{"compound": "BaCd₂P₂", "space_group": "P3̄m1, no. 164", "system": "under biaxial strain of +1.6% in the (0001) plane, other dimensions fixed", "method": "PBEsol", "theoretical band gap [eV]": 0.4, "experimental value": "unstrained BaCd2P2 (P-3m1): band gap 1.46 eV (powder, photoluminescence)"}
{"compound": "InAgTe2", "space_group": "P-421m", "method": "LDA", "remark": "without LO-TO splitting", "highest optical phonon frequency at Γ [cm-1]": 151, "experimental value": "InAgTe2 (I-42d): highest zone-centre phonon 168 cm⁻¹ (far-infrared reflectivity)"}
{"compound": "K4PtNiH4", "space_group": "P4/mmm", "system": "-2% uniaxial strain along [110]", "method": "MACE-MPA-0+D3(BJ) (machine-learned potential)", "remark": "without LO-TO splitting", "highest optical phonon frequency at Γ [cm-1]": 1956}
{"compound": "Ba₂ScNbO₆", "space_group": "P4/mmm, no. 123", "method": "LDA", "remark": "doubtful: it includes the strain energy of another functional's geometry", "formation energy [eV/atom]": -3.6}
{"compound": "Hg₂ZnTe₃", "space_group": "C2, no. 5", "method": "LDA", "remark": "doubtful", "hole effective mass mh* harmonically averaged over directions [m₀]": 0.495}
{"compound": "W₃Ru₂Si₁₀", "space_group": "C2/m, no. 12", "method": "PET-OMat-S (machine-learned potential)", "average volume per atom [Å³ per atom]": 14}
{"compound": "Gd₃Pd₅Ga", "space_group": "Imma, no. 74", "method": "PBE+U", "average volume per atom [Å³ per atom]": 20}
{"compound": "SrBiO₂F", "system": "sheet", "method": "PBEsol", "formation energy [eV/atom]": -2.3}